First-principles data

Within HSE06, monoclinic Ca8CoMn8Si7O32 (space group Cm) (remark: the magnetic order is undecided) is found to have a maximum atomic magnetic moment μ_max of 4.26 Bohr magnetons, a saturation magnetisation μ_0M_s of 0.24 T and an E(lowest non-FM order) − E(FM) of -20 meV per magnetic atom.
Within HSE06, tetragonal ZrCu6Si2 (space group P4/mmm) is found to have a calculated bandgap of 0.0 eV.
Within r2SCAN+rVV10, V5Te4 (space group C2/m) is found to have a crystal elongation from the Wulff construction of 2.89, a degree of flatness of the equilibrium particle shape of 1.15, a Wulff area fraction of the main facet family of 38 %, a ⟨γ⟩_Wulff of 0.601 J m⁻², a formation energy ΔEf for a 5 nm crystallite of -0.402 eV per atom and an ECS sphericity of 0.76.
scheelite-type BaMoO4 (space group I41/a) (element: O, u: Mo 0) was studied in r2SCAN+U with 0 eV on Mo, where its surface V_O formation energy equals 5.13 eV.
Experimentally, Pd (Fm-3m) has a volume of 14.75 Å³/atom (diffraction). Within r2SCAN, Pd (space group Fm-3m) is found to have a cell volume per atom of 15 Å³ per atom.
Within HSE06, Ba8W7N24Te (space group P1) is found to have a formation energy with respect to competing phases of 207 meV/atom.
Within r2SCAN, GdNi9In2 (space group P4/mbm) is found to have a crystallographic density Dx of 9.42 g/cm³, a formation energy with respect to competing phases of 5 meV/atom, a cohesive energy of 4.43 eV per atom and a DOS at the Fermi level of 0.77 per eV per atom.
Within r2SCAN, a (211) slab of B2 TiTc is found to have a vacuum work function of 4.0 eV.
A (130) slab of orthorhombic V3CAs (space group Cmcm) was studied in the study of adsorption in BEEF-vdW (on RPBE's structures), where its BEEF-vdW ensemble spread of the H* binding energy equals 0.07 eV.
Within r2SCAN, a (001) slab of orthorhombic Ca3Ga2Ge3 (space group Pnma) is found to have a surface energy σ of 0.8 J m⁻².
monoclinic lanthanum orthoantimonate (space group C2/c) was studied in HSE06, where its cell volume per atom equals 14 Å³ per atom.
A (102) slab of monoclinic ordered LiIn0.5Al0.5Te2 (space group C2) was studied in r2SCAN+rVV10, where its surface energy σ equals 0.5 J m⁻².